Calculated properties

DFT-HSE06 run on Mg2Ni6C (magnesium nickel carbide) in P4/mmm finished: calculated band gap Eg = 0.0 eV
r2SCAN+rVV10 run on C20H20Br4O8 in P-1 finished: calculated band gap Eg = 1.7 eV
DFT-HSE06 run on Ba3Tb2IrO9 (barium terbium iridium oxide) in P-3m1 (remark: 4f levels left out) finished: calculated band gap Eg = 1.9 eV
r2SCAN+rVV10 run on BaEuSiS4 in P21/m finished: calculated band gap Eg = 0.5 eV
DFT-HSE06 run on CuCs5O2Se in P4/mmm finished: calculated band gap Eg = 2.1 eV
DFT-HSE06 run on CsFeSe2O7 in R32 finished: calculated band gap Eg = 3.6 eV
DFT-HSE06 run on CeNaClF4 in C2/m finished: calculated band gap Eg = 2.3 eV
DFT-r2SCAN run on Pd8Pt2Zn intermetallic in C2/m finished: calculated band gap Eg = 0.0 eV
DFT-r2SCAN run on Tl3Ca2HgF9 (thallium calcium mercury fluoride) in P-3m1 finished: calculated band gap Eg = 4.0 eV
DFT-HSE06 run on Na4Cr2O8·3H2O in Fdd2 finished: calculated band gap Eg = 4.5 eV
DFT-HSE06 run on AcSrON in P4/mmm finished: calculated band gap Eg = 0.9 eV
DFT-HSE06 run on MnIn4SnS8 (manganese indium tin sulfide) in R3m finished: calculated band gap Eg = 0.0 eV
r2SCAN+rVV10 run on Ca5As8 (calcium arsenide) in C2/m finished: calculated band gap Eg = 0.8 eV
DFT-r2SCAN run on ZrIrSn intermetallic in P-62m finished: calculated band gap Eg = 0.0 eV
DFT-HSE06 run on FeMn3Ca2Sr2O12 in Pm finished: calculated band gap Eg = 0.0 eV
DFT-HSE06 run on Sc2Se2S in C2/m finished: calculated band gap Eg = 1.7 eV
DFT-HSE06 run on Li8TiO6 (lithium titanium oxide) in P63cm finished: calculated band gap Eg = 6.0 eV
DFT-r2SCAN run on La7Ru2Ag2 intermetallic in Cmmm finished: calculated band gap Eg = 0.0 eV
DFT-HSE06 run on Th2C2Se in C2/c finished: calculated band gap Eg = 0.0 eV
DFT-HSE06 run on Li2Ba3Cd2As4 (lithium barium cadmium arsenide) in P-3m1 finished: calculated band gap Eg = 1.0 eV
DFT-HSE06 run on ZnSr2O2Cl2 in I4/mmm finished: calculated band gap Eg = 3.4 eV [observed: band gap = 3.66 eV (powder, 295 K, diffuse reflectance)]
DFT-HSE06 run on C12H14N4O3 in P-1 finished: calculated band gap Eg = 4.8 eV
DFT-HSE06 run on C15H10BrFO2S in P-1 finished: calculated band gap Eg = 3.5 eV
DFT-HSE06 run on Na3VCl6 in C2 finished: calculated band gap Eg = 3.0 eV